DFT results

cubic BaTiO₃ / GW (G₀W₀@PBE) / computed band gap: 3.2 eV [measured: band gap = 3.41 eV (thermal gap from high-temperature equilibrium conductivity (above 600 C), conductivity minimum vs PO2)]
delta-TiN / DFT (PBEsol) / computed band gap: 0.0 eV [measured: band gap = 0 eV (rock-salt (B1), a metal, no gap)]
PbNbCSn in P3m1, trigonal / PET-OMat-S (machine-learned potential) / bulk modulus B: 59 GPa
MoReS3Se in Pm, +2% biaxial strain in the (001) plane / PBE+D3(BJ) / computed band gap: 0.0 eV
ordered WSe₀.₅Te₁.₅ in P3m1, trigonal / DFT-LDA / V/N: 23 Å^3/atom
SrTiN₂ in P4/nmm, tetragonal / GW (G₀W₀@PBE) / computed band gap: 1.9 eV [measured: band gap = 1.63 eV (polycrystal, optical absorption edge)]
SrAl₂HfO₆ in R32, rhombohedral, at p = 4.5 GPa / DFT (PBEsol) / V/N: 10 Å^3/atom
Mg2ZnPAs in P3m1 / DFT (PBE) / V/N: 20 Å^3/atom
V2N in I41/amd, +3.38% shear strain between [110] and [001] / DFT (PBEsol) / avg. NN distance rNN: 1.928 Å / minimum first-shell distance around N: 1.928 Å / longest N–neighbour distance in the first coordination sphere: 1.986 Å
BaMnAsBi in I4/mmm, tetragonal / DFT (PBE) / maximum local spin moment: 3.744 μ_B
orthorhombic CsPbBr3 in Pnma, +2.4% biaxial strain in the (001) plane / DFT (PBEsol) / strain energy per atom: 3.237 meV per atom / mean in-plane stress σ∥ (positive = tensile): 0.573 GPa
CrS₂ in Fd3̄m, cubic, starting from the R3̄m structure / DFT-LDA / V/N: 16 Å^3/atom